Simulation summary

When Li2SrGeS4 (I-42m) is measured, the band gap is 3.75 eV (powder, optical absorption edge). HSE06 gives Li₂SrGeS₄ (I4̄2m) a calculated E_g of 3.17 eV.
As measured, PbS (Fm-3m) has a band gap of 0.42 eV (NaCl type). HSE06 predicts that B1 PbS has a calculated E_g of 0.86 eV.